First-principles data

crystal & space group & case & theory & remark & result & observed \\
\hline
Mo3ReS6Se2 & P3m1 & +4.5% biaxial strain in the (0001) plane & GFN1-xTB (tight binding) & doubtful: it relaxed to a cell whose proportions differ from the given one's by over 8% & volume per atom 19.6 Å3/atom & - \\
RbErFeSe3 & Cmcm & - & GGA-PBE & - & unit-cell edge length a 4.108 Å; lattice parameter b 15.64 Å; c 10.73 Å & - \\
BaZrO2Se & P4/mmm & - & GGA-PBEsol & - & volume per atom 19.3 Å3/atom & - \\
FePtPdNi & Pmmm & -3% biaxial strain in the (010) plane & GGA-PBEsol & - & unit-cell edge length a 3.511 Å; lattice parameter b 3.916 Å; c 3.693 Å; density ρ 13.61 g/cm3; average nearest-neighbour interatomic distance 2.548 Å; d_min(Pt–first shell) 2.548 Å & - \\
WMoO6 & Cmmm & - & r²SCAN & - & calculated direct band gap 0.515 eV & - \\
potassium cobalt trifluoride (KCoF3) & P4/mmm & +1.6% uniaxial strain along [110] & LDA & - & calculated energy band gap 0.00 eV & - \\
germanium(IV) nitride (Ge3N4) & I-43d & - & r²SCAN & - & volume per atom 11.3 Å3/atom & - \\
Al3PAs2 & P3m1 & - & GGA-PBEsol & - & m_h* (harmonic average over directions) 0.283 mₑ & - \\
LiCo2OF3 & R3m & - & r²SCAN & - & maximum atom-resolved spin moment 2.670 μB & - \\
ordered Mg0.5Zn0.5O & P3m1 & at 4 GPa & GGA-PBEsol & - & unit-cell edge length a 3.242 Å; c 5.064 Å; density ρ 4.384 g/cm3; average nearest-neighbour interatomic distance 1.955 Å; d_min(Zn–first shell) 1.964 Å; longest Zn bond length in the first coordination shell 1.966 Å & - \\
MoSTe & R3m & -1% uniaxial strain along [1-100] & HSE06@PBE & - & calculated energy band gap 0.90 eV & - \\
HfTiN2 & P4/mmm & on the lattice of HfZrN2 & GGA-PBEsol & - & mean density of states in a window of roughly ±0.2 eV centred on E_F 0.457 states/eV per atom; mean magnitude of the group velocity on the Fermi surface 6.803 10⁵ m/s; polycrystalline shear modulus in the Voigt-Reuss-Hill approximation 137.8 GPa; modulus of elasticity (Hill average) 330.6 GPa; second-order elastic constant C11 373.6 GPa; second-order elastic constant C12 101.9 GPa & - \\
ordered Mg0.75Zn0.25O & R-3m & -0.75% biaxial strain in the (10-10) plane & GGA-PBEsol & - & volume per atom 9.3 Å3/atom & - \\
VRuO3 & R3c & - & GGA-PBEsol & - & maximum atom-resolved spin moment 0.883 μB & - \\
GeSSe & - & 2D form, +3% biaxial strain in its plane & GGA-PBEsol & - & energy difference ΔE with respect to the unstrained lattice 18.81 meV per atom; average in-plane stress (tensile positive) 2.863 N/m & - \\
CoPd2Ni & Cmmm & - & revPBE & - & total magnetic moment per atom 0.85 μB/atom & - \\
In3PAs2 & Pmm2 & - & HSE & - & calculated direct band gap 0.663 eV & In3PAs2 (alloy, F-43m): band gap = 0.7 eV (0 K, transmission edge and photoluminescence) \\
ordered Si0.5Ge0.5 & R-3m & - & HSE & - & calculated energy band gap 0.98 eV & Si0.5Ge0.5 (alloy, amorphous): optical gap = 1.45 eV (film, hydrogenated a-Si,Ge:H, about 50 at.% Ge, glow discharge, Tauc plot) \\
TiW7 & Cmmm & - & r²SCAN & - & volume per atom 15.9 Å3/atom & - \\
CsKH6SnO6 & R3 & - & GGA-PBEsol & - & volume per atom 11.3 Å3/atom & - \\
CaHgF2I2 & R-3m & - & PET-MAD-S 1.6+D3(BJ) (machine-learned potential) & - & volume per atom 33.4 Å3/atom & - \\
La2Si3N4O3 & P-421m & - & r²SCAN & - & volume per atom 13.0 Å3/atom & - \\
In4Al4NP7 & Cm & - & SevenNet-0 (machine-learned potential) & - & ΔH_f -0.36 eV/atom & - \\
Li6ZnO4 & P4_2/nmc & - & RPBE & - & min. optical phonon freq. at Γ (imag. as negative) 125.8 cm-1 & - \\